Calculated properties

Task: estimate the r2SCAN, quasi-harmonic to first order result for SmPdSb2 [P4/nmm, no. 129].
Answer: mean linear thermal expansion at 300 K by r2SCAN 14.61 10⁻⁶/K, mean linear thermal expansion from 300 to 1000 K by r2SCAN 14.7 10⁻⁶/K, mean Grüneisen parameter at 300 K by r2SCAN 1.87 and thermal pressure coefficient at 300 K by r2SCAN 3.17 MPa/K

Task: estimate the HSE result for ordered Cd0.25Zn0.75Se [P-43m, no. 215].
Answer: calculated least direct gap 2.04 eV, calculated band gap with spin-orbit coupling 1.90 eV, density 5.28 g/cm³ and energy above competing phases 13 meV/atom
Measurements on Cd0.25Zn0.75Se (alloy, F-43m) find a band gap of 2.46 eV (film, 15 K, photoluminescence).

Q: What does r2SCAN+rVV10 give for a (102)-oriented HgBeSe2 surface [I-42d, no. 122]?
A: The surface energy is 0.46 J/m².

Q: What does r²SCAN give for CuRh2Te4 [C2/m]?
A: The volume is 22.5 Å³ per atom.

Q: What does r2SCAN with the coupling to phonons give for Ni4Si [I4/m, no. 87]?
A: The Sommerfeld coefficient γ in r2SCAN is 11.45 mJ/(mol K²).

Q: What does r2SCAN+rVV10 give for Ba7Nb4MoO20 [P3m1, no. 156]?
A: The volume is 15.3 Å³ per atom.

Q: What does r2SCAN+rVV10 give for C49 HfGe2?
A: The density is 10.18 g/cm³, the energy above competing phases is -35 meV/atom, the cohesive energy is 5.45 eV/atom and the states at Fermi level is 0.26 per eV per atom.

Task: estimate the r²SCAN result for a (110)-oriented Ca2PtO4 surface [Cmmm, no. 65].
Answer: surface energy 1.11 J/m²